First-principles data

Hf₄C₂AsTe (space group P6̄m2, No. 187) by DFT-PBEsol => N(E) within ~0.2 eV of E_F 0.296 states/eV per atom, polycrystalline shear modulus in the Voigt-Reuss-Hill approximation 113.0 GPa, VRH-averaged elastic modulus E 277.3 GPa, single-crystal elastic constant C11 285.5 GPa, single-crystal elastic constant C12 90.94 GPa, single-crystal elastic constant C13 114.6 GPa
In₄Sr₃O₉ (space group R32, No. 155) by PBEsol+D3 => atomic volume 15 Å^3/atom
ZrHf₃Ba₄O₁₂ (space group P4/mmm, No. 123) by M06-2X => computed energy band gap 8.2 eV
PtHf₃S₇Te (space group R3m, No. 160) by MS-PBEl => formation energy -1.1 eV atom⁻¹
Sn₂Ge₄Se₂Te₃S (space group Cm, No. 8) by MACE-MPA-0 (machine-learned potential) => atomic volume 27 Å^3/atom
La4CuIn (space group P4/mmm) by BEEF-vdW => atomic volume 32 Å^3/atom
AlGa₃Ca₂ (space group Cm, No. 8) by BEEF-vdW => atomic volume 22 Å^3/atom
Cu2CrS4 (space group I-42m) by rVV10 (remark: without LO-TO splitting) => highest-frequency Γ mode without LO–TO splitting 450 cm⁻¹
BaTe (space group P6₃/mmc, No. 194) by DFT-r2SCAN => atomic volume 44 Å^3/atom [observed: BaTe (Fm-3m): volume 42.62 Å³/atom (diffraction)]
L12 HfPt3 (space group Pm-3m) by DFT (LDA) => atomic volume 16 Å^3/atom [observed: HfPt3 (P63/mmc): volume 15.83 Å³/atom (diffraction)]
FeCo (space group Amm2) by HSE12 (remark: doubtful: it relaxed to a cell whose proportions differ from the given one's by over 8%) => magnetic moment 2.7 μB/atom [observed: FeCo (phase not stated): saturation moment per atom 2.4 μB (293 K)]
InZn₂LiSe₄ (space group I4̄2m, No. 121) by DFT-r2SCAN => atomic volume 24 Å^3/atom
CuBS₂ (space group I4̄2d, No. 122) by AFQMC => crystal binding energy relative to isolated atoms 4.421 eV atom⁻¹
Pt₈Re (space group I4/mmm, No. 139) by vdW-DF2 => formation energy 0.0 eV atom⁻¹
Ga3Al2As4Sb (space group R3m), on the lattice of Ga3Al2P4Sb by PBEsol+D3(BJ) => computed minimum vertical band gap 0.290 eV
PbGe₂ (space group P3̄m1, No. 164), with the lattice vectors of SnGe₂ by DFT-HSE06 => computed energy band gap 0.0 eV
W2IrPt (space group Cmmm) by optB88-vdW => atomic volume 15 Å^3/atom
ScLaS₂ (space group P4/mmm, No. 123) by DFT-HSE06 => Debye temperature derived from elastic moduli 345.8 K
Pb₂SrCs₂Se₄ (space group C2/m, No. 12), (001) in-plane biaxial strain of -1.5% by DFT-HSE06 => computed energy band gap 1.7 eV
PdAgH₃ (space group P6₃/mmc, No. 194) by DFT-HSE06 => formation energy 0.1 eV atom⁻¹
GaZn₂Pt (space group P4/mmm, No. 123) by DFT-PBEsol => computed energy band gap 0.0 eV
MgLiTeI (space group P3m1, No. 156) by RPA@r2SCAN => formation energy -1.3 eV atom⁻¹
La3ScS4 (space group Cmmm) by DFT-r2SCAN => formation energy -2.3 eV atom⁻¹
Sc₃K₃SeS₂Te₃ (space group Cm, No. 8) by DFT-PBEsol (remark: doubtful) => CBM effective mass 0.63 m_e
Ni₂ZrSi₂ (space group Fmmm, No. 69) by DFT-PBEsol => N(E) within ~0.4 eV of E_F 0.607 states/eV per atom
Mn2SiSe4 (space group Cmmm) by HISS => atomic volume 22 Å^3/atom
TaGe₂ (space group P4/nmm, No. 129) by HISS => N(E) within ~0.2 eV of E_F 0.305 states/eV per atom
NiW₃Ta₂ (space group R3̄m, No. 166) by DFT-PBEsol (remark: doubtful) => e-ph resistivity at 300 K (I ∥ ab) 65.19 micro-ohm cm, phonon-limited resistivity along the c axis at 300 K 95.19 micro-ohm cm, electron-phonon coupling strength λ 0.779, mean free path of electrons at 300 K 1.486 nm
Sr2SSe (space group P4/mmm) by DFT-r2SCAN => atomic volume 29 Å^3/atom
TaCu₃Se₃Te (space group R3m, No. 160) by DFT-PBEsol => single-crystal elastic constant C33 71.84 GPa, single-crystal elastic constant C44 29.38 GPa, maximum zone-centre phonon frequency ω_max of the modelled cell 276.8 cm⁻¹, Hill-averaged Poisson ratio 0.237, polycrystalline longitudinal sound velocity 3.301 km s⁻¹, v_t (polycrystal) 1.937 km s⁻¹
AlGa₆AsSb₆ (space group Imm2, No. 44), ε_[100] = +0.5%, uniaxial by DFT-HSE06 => atomic volume 28 Å^3/atom
Ga₄N₂PAs (space group I4̄2m, No. 121) by DFT-r2SCAN => lowest zone-center optical phonon frequency (negative if imaginary) 119.2 cm⁻¹